Simulation summary

MnGe4Te5 (I4)
functional: PBEsol+U+SOC
remark: not the ground state
magnetic moment: 0.50 μB/atom

Co7Rh (I4/mmm)
functional: GGA-PBEsol
remark: doubtful: it relaxed to a cell whose proportions differ from the given one's by over 8%
magnetic moment: 1.63 μB/atom

monoclinic ZrV₂Te₄ (C2/m, no. 12)
functional: r²SCAN
magnetic moment: 0.00 μB/atom

NpAl3 (Pm-3m), +1.5% uniaxial strain along [110]
functional: LDA (VWN)
remark: not the ground state
magnetic moment: 0.96 μB/atom

D019 Fe3Ga (P63/mmc)
functional: AM05
magnetic moment: 1.62 μB/atom

tetragonal RhCo₄Ga₅ (P4/mmm, no. 123)
functional: GGA-PBEsol
magnetic moment: 0.06 μB/atom

tetragonal SmMn₂Sn₂ (I4/mmm, no. 139)
functional: HISS
remark: not the ground state
magnetic moment: 2.88 μB/atom

trigonal V₄Se₇S (P3m1, no. 156), ferromagnetic (0001) sheets with alternating magnetization
functional: HSE06+D3(BJ)
remark: doubtful: the run may have ended in a false, metastable or unconverged electronic or spin state
magnetic moment: 0.02 μB/atom

CdCoAl4O8 (F-43m)
functional: PBEsol+SOC
magnetic moment: 0.21 μB/atom

hexagonal FePdS₂ (P6̄m2, no. 187), -1% [0001] uniaxial strain
functional: r²SCAN
magnetic moment: 0.63 μB/atom

α-TeVO4 (P21/c), +1% biaxial strain in the (100) plane
functional: r²SCAN
magnetic moment: 0.17 μB/atom

hexagonal RhCo₅ (P6̄2m, no. 189)
functional: r2SCAN+rVV10
magnetic moment: 1.64 μB/atom

cubic Ba₂FePbO₆ (Fm3̄m, no. 225)
functional: DFT-LDA
remark: not the ground state
magnetic moment: 0.34 μB/atom

monoclinic NiOF₃ (C2/m, no. 12)
functional: rVV10
magnetic moment: 0.40 μB/atom

tetragonal TiCo₅Al₄ (P4/mmm, no. 123), +3% [110] uniaxial strain
functional: GGA-PBEsol
magnetic moment: 0.05 μB/atom

orthorhombic Cu₂MnTiS₄ (Fmm2, no. 42), in the unit cell of Cu₂MnZrS₄
functional: r²SCAN
magnetic moment: 0.00 μB/atom

tetragonal PuIn (P4/mmm, no. 123)
functional: PBEsol+SOC
magnetic moment: 2.61 μB/atom

trigonal RbMnBiCl₆ (P312, no. 149)
functional: r2SCAN0
magnetic moment: 0.56 μB/atom

monoclinic CoPt₃ (C2/m, no. 12), two-up, one-down spin sequence
functional: GGA-PBEsol
magnetic moment: 0.23 μB/atom
lab value: Co0.25Pt0.75 (Pm-3m): saturation moment per atom = 0.61 μB

L21 MnCo₂Ge, under biaxial strain of -3% in the (001) plane
functional: GGA-PBEsol
magnetic moment: 1.25 μB/atom
lab value: unstrained MnCo2Ge (Fm-3m): saturation moment per atom = 1.267 μB (5 K, SQUID magnetometry)

tetragonal VCo (P4/nmm, no. 129)
functional: r²SCAN
magnetic moment: 0.57 μB/atom

MnGe (P213), -1.5% uniaxial strain along [001]
functional: HSE12s
magnetic moment: 1.54 μB/atom
lab value: unstrained MnGe (cubic B20 (FeSi type), P213): saturation moment per atom = 1 μB (ceramic, high-field magnetisation)

Ba2IrInO6 (C2/m)
functional: GGA-PBEsol
magnetic moment: 0.20 μB/atom

orthorhombic RuFeIr₄ (Pmmm, no. 47)
functional: optB88-vdW
magnetic moment: 0.33 μB/atom